formula	symmetry	case	theory	remark	result	lab value
MgMn₆Sn₆	No. 191	-	DFT (PBEsol)	-	density 8.086 g/cm³; mean distance to the nearest neighbour 2.707 Å; lattice constant a 5.363 Å; lattice constant c 8.792 Å; mean distance from the Mg site to its 20 nearest neighbours 3.289 Å	a = 5.524, c = 9.037 Å (single crystal, XRD)
Mg4SeTe3	R3m	-	DFT (PBEsol)	-	volume 31.5 Å³/atom	-
CaSrF4	R-3m	-	DFT (PBEsol)	doubtful	calculated band gap 6.85 eV	-
ZrVC2	P4/mmm	-	SevenNet-l3i5 (machine-learned potential)	-	bulk modulus 234 GPa	-
HfZrSiGeO8	I-4m2	-3% uniaxial strain along [110]	HSE06@PBE	-	calculated smallest direct gap 6.644 eV	-
Nb₂CAs MAX phase	-	-	MACE-MPA-0 (machine-learned potential)	-	lowest optical phonon at the zone centre (negative if imaginary) 83.31 cm⁻¹	-
Nb₃Ru₂Al₇	No. 69	-1% biaxial strain in the (100) plane	r2SCAN meta-GGA	-	longest distance from Al to its first shell of neighbours 2.829 Å; strain normal to the (100) plane 0.674 %	-
CsCl-type YZn	-	-	DFT (PBE)	-	volume 22.8 Å³/atom	volume 22.56 Å³/atom (diffraction)
NaSb	No. 123	-1% biaxial strain in the (001) plane	PET-OMat-S (machine-learned potential)	-	volume 26.0 Å³/atom	unstrained NaSb (P21/c): volume 29.80 Å³/atom (diffraction)
Hf₃Zr₃N₄O₆	No. 8	-	HSE06@PBE	-	calculated band gap 4.33 eV	-
chalcopyrite cadmium tin arsenide	-	-	PET-OMat-S (machine-learned potential)	-	formation energy -0.12 eV/atom	formation enthalpy -60.7 kJ/mol, or -0.157 eV/atom
Hf₂ZrTi₂N₅	No. 8	-1.2% biaxial strain in the (010) plane	DFT (PBE)	-	volume 10.8 Å³/atom	-
marcasite-type OsAs₂	-	+1.5% biaxial strain in the (010) plane, other dimensions held	DFT (PBEsol)	-	mean electron effective mass 0.30 m_e	-
Ga₂Al₃As₅	No. 160	-	DFT (PBEsol)	-	transverse speed of sound in a polycrystal 3.071 km/s; elastic Debye temperature 358.5 K	-
gallium(III) phosphide	No. 186	on the lattice of InP	DFT-LDA	without LO-TO splitting	highest zone-center phonon frequency 280 cm-1	unstrained GaP (F-43m): highest zone-centre phonon 366 cm⁻¹ (300 K, infrared reflectivity)
Li₂ZrWO₆	No. 146	-	PBE+rVV10L	doubtful	mean electron effective mass 1.62 m_e	-
Ga5AlP6	Cm	+1.5% biaxial strain in the (001) plane	GFN1-xTB (tight binding)	-	energy relative to the unstrained cell 3.807 meV/atom; mean in-plane stress, positive in tension 1.796 GPa	-
MnCoPdPt	Pmm2	-	DFT (PBE)	not the ground state	net magnetic moment 1.59 μB/atom	-
Pb₂TeO₅	No. 12	-	r2SCAN meta-GGA	-	mean distance from the Te site to its 4 nearest neighbours 1.828 Å	-
zinc-blende GaSb	F-43m	+2% uniaxial strain along [001]	MACE-MPA-0 (machine-learned potential)	-	volume 30.0 Å³/atom	-
Al₃RhN	No. 221	on the lattice of Fe3RhN	PET-OMat-S (machine-learned potential)	-	shear modulus (Hill average) 68.25 GPa; Young's modulus (Hill average) 187.2 GPa; elastic constant C11 312.2 GPa; elastic constant C12 208.6 GPa; elastic constant C44 82.05 GPa; Poisson's ratio (Hill average) 0.372	-
MgZnF₄	No. 113	-	SevenNet-0+D3(BJ) (machine-learned potential)	-	lowest optical phonon at the zone centre (negative if imaginary) 71.10 cm⁻¹	-
titanium orthosilicate	No. 65	-	CHGNet 0.3.0 (machine-learned potential)	-	lowest optical phonon at the zone centre (negative if imaginary) -90.14 cm⁻¹	-
Ba2SrHf3O9	P4/mmm	-	DFT-LDA	-	formation energy -3.79 eV/atom	-